DFT results

Formula, Space group, Case, Functional, Remark, Result, measured
TiNiGe2, Pmn21, "(100) surface, 5.8 Å film", GGA-PBEsol, -, density of states within about 0.2 eV of the Fermi level 0.801 states/eV per atom, -
scheelite-type sodium rhenate(VII), -, "(001) surface plane, d_slab = 8.7 Å", HSE06@PBE, -, computed smallest direct gap 5.229 eV, -
elemental gallium-I(010) slab, -, d_slab = 3.9 Å, MS2, doubtful: it includes the strain energy of another functional's geometry, surface energy 0.73 J/m2, Ga (Cmce): mean surface energy 0.77 J/m² (293 K)
ordered AgTiSi0.5Ge0.5(100) slab, "Pmn21, no. 31", d_slab = 7.6 Å, PET-OMat-S (machine-learned potential), -, surface energy 1.51 J/m2, -
ordered Sn0.5Ge0.5Al0.5In0.5O3, "R3, no. 146", -, SevenNet-0 (machine-learned potential), -, bulk modulus 127 GPa, -
CrMo3N4, "P-3m1, no. 164", -, GGA-PBEsol, -, lattice constant a 2.810 Å; lattice constant c 10.96 Å; density 8.769 g/cm³; mean distance to the nearest neighbour 2.108 Å; shortest distance between two atoms 2.057 Å, -
CaSbAsO6, "P312, no. 149", "neutral Ca self-interstitial (Ca_i), 27-atom supercell, elemental reference states", GGA-PBE, doubtful: it includes the strain energy of another functional's geometry, formation energy -0.15 eV, -
Pb2TeSe, P4/mmm, -, GGA-PBE, -, density 7.832 g/cm³; mean distance to the nearest neighbour 3.205 Å; mean distance from Se to its 6 nearest neighbours 3.205 Å; mean distance from Te to its 6 nearest neighbours 3.205 Å, -
pyrochlore lead pyrotantalate, -, "F substituting for O (FO) (4-fold site), 1 in every 28 substituted", GGA-PBEsol, doubtful: it includes the strain energy of another functional's geometry, substitution energy -0.71 eV, -
ordered W0.5Mo0.5Se2, "Cm, no. 8", -, GFN1-xTB (tight binding), doubtful: it relaxed to a cell whose proportions differ from the given one's by over 8%, volume 19.2 Å³/atom, -
α-GeSe, Pnma, "sheet, 2 layers", r²SCAN, -, electron affinity 3.47 eV, GeSe (Pnma): electron affinity 4.27 eV (ionisation energy less the band gap)
SnGe2O6, C2, -, LDA, doubtful: it includes the strain energy of another functional's geometry, energy of mixing from GeO2 and SnO2 in the P3221 structure -5.889 meV/atom, -
tantalum(V) oxide(010) slab, "Cmmm, no. 65", d_slab = 13.1 Å, GGA-PBEsol, -, ionization energy 5.67 eV, -
4H-lead diiodide, -, "isolated sheet, number of layers: 1", PBE+D3(BJ), -, cleavage energy 0.20 J/m2, -
ordered In0.4Ga0.6P0.4As0.6, "Cm, no. 8", "neutral Ga-site vacancy (VGa) (next to 2 As and 2 P), 30-atom supercell, elemental reference states", GGA-PBE, doubtful: it includes the strain energy of another functional's geometry, formation energy 3.11 eV, -
Ga2Al2GeO8, C2/m, "(001) surface, 7.6 Å film", r²SCAN, -, ionization energy 6.98 eV, -
Cu2Ni, "Immm, no. 71", "neutral C at an interstitial site (C_i), supercell of 27 atoms", r2SCAN+rVV10, doubtful, density of states within about 0.4 eV of the Fermi level 0.674 states/eV per atom, -
anatase-type stannic oxide(100) slab, -, d_slab = 8.0 Å, r²SCAN, -, computed smallest direct gap 2.152 eV, SnO2 (P42/mnm): band gap 3.6 eV (n-type)
MgZnSnGeO6, R3, -, SevenNet-0 (machine-learned potential), -, volume 11.1 Å³/atom, -
Al4N3F3(100) slab, "C2, no. 5", d_slab = 12.2 Å, PBE0@PBE, -, computed band gap 3.65 eV, -
Nb3ZrC2N2(11-20) slab, "P3m1, no. 156", d_slab = 4.6 Å, GGA-PBEsol, -, mean distance to the nearest neighbour 2.045 Å; distance between the film's outermost nuclei 3.124 Å; shortest distance between two atoms 1.963 Å, -
Al5PAs4, R3m, "(11-20) surface, 4.0 Å film", GGA-PBE, -, computed band gap 1.99 eV, -
YLuO3, "C2/m, no. 12", -, GGA-PBEsol, -, volume 12.9 Å³/atom, -
ScGa2AlO6, R3, -, GGA-PBEsol, -, density 5.149 g/cm³; mean distance to the nearest neighbour 1.926 Å; lattice constant a 5.025 Å; lattice constant c 13.60 Å; mean distance from Ga to its 6 nearest neighbours 2.022 Å, -
titanium trisulphide, -, "neutral S-site vacancy (VS) (4-fold site) in a sheet, supercell of 32 atoms", GGA-PBEsol, doubtful, work function 5.02 eV, -
CuAu-ordered In0.5Ga0.5P, -, -, GFN1-xTB (tight binding), -, energy of mixing from InP and GaP in the F-43m structure -126.9 meV/atom, -
ordered CdSe0.5Te0.5, "P-4m2, no. 115", "As substituting for Se (AsSe), 1 in every 8 substituted", GGA-PBE, -, lattice constant a 4.530 Å; lattice constant c 6.399 Å; mean distance from the doped site to its 4 nearest neighbours 2.628 Å; change in volume per atom -0.291 %, -
zirconium orthogermanate, "P4/nbm, no. 125", "Bi substituting for Ge (BiGe), 1 in every 4 substituted", GGA-PBEsol, -, net spin moment of the cell 0.969 μB; largest spin moment on one atom 0.122 μB, -
PtSSe, P3m1, "P substituting for Se (site 3 of 4), 1 in 12", PET-MAD-S 1.6 (machine-learned potential), doubtful: it includes the strain energy of another functional's geometry, substitution energy 0.56 eV, -
Hf2Zr2Te4SSe3, -, sheet, r²SCAN, -, density of states within about 0.4 eV of the Fermi level 0.157 states/eV per atom, -
rock-salt lithium chloride, "Fm-3m, no. 225", "Ag substituting for Li (AgLi), 1 in every 27 substituted", LDA (VWN), -, computed widest gap near the Fermi level 4.193 eV; computed gap between filled and empty levels 4.193 eV, undoped LiCl (Fm-3m): optical gap 8.6 eV (lowest absorption peak)
Al2LuYO6, "R3, no. 146", -, GGA-PBEsol, doubtful, hole mass (harmonic mean over directions) 1.739 m_e, -